DFT results

HSE06 predicts that a rhenium dopant on a tungsten site (Re_{W}) in wolframite-type magnesium wolframate [P2/c] (on 1 of 4 sublattice sites) has a calculated width of the largest electronic gap close to EF of 2.466 eV, a calculated energy gap between occupied and unoccupied states of 1.765 eV and a total spin magnetic moment of the cell of 1 Bohr magnetons. Experiment gives undoped MgWO4 (wolframite, monoclinic, P2/c) a band gap of 4.06 eV.
HSE06 predicts that a neutral tellurium vacancy defect (Vac_{Te}) in a sheet of HfZrS2Te2 (36 atoms/cell) has a calculated width of the largest electronic gap close to EF of 0.657 eV.
HSE06 predicts that a neutral aluminum vacancy defect (Vac_{Al}) (site 2 of 2) in gallium aluminum phosphide Ga4Al3P7 [Imm2] (28 atoms/cell) (remark: doubtful: the moment doesn't fit the electron count, so bands are partly filled on this k-mesh) has a calculated width of the largest electronic gap close to EF of 1.236 eV, a calculated energy gap between occupied and unoccupied states of 0.000 eV, a total spin magnetic moment of the cell of 2 Bohr magnetons and a largest atomic spin magnetic moment of 0.428 Bohr magnetons.
LDA predicts that In4Al4P3As5 [Cm] has a calculated width of the largest electronic gap close to EF of 0.692 eV and a calculated energy gap between occupied and unoccupied states of 0.692 eV.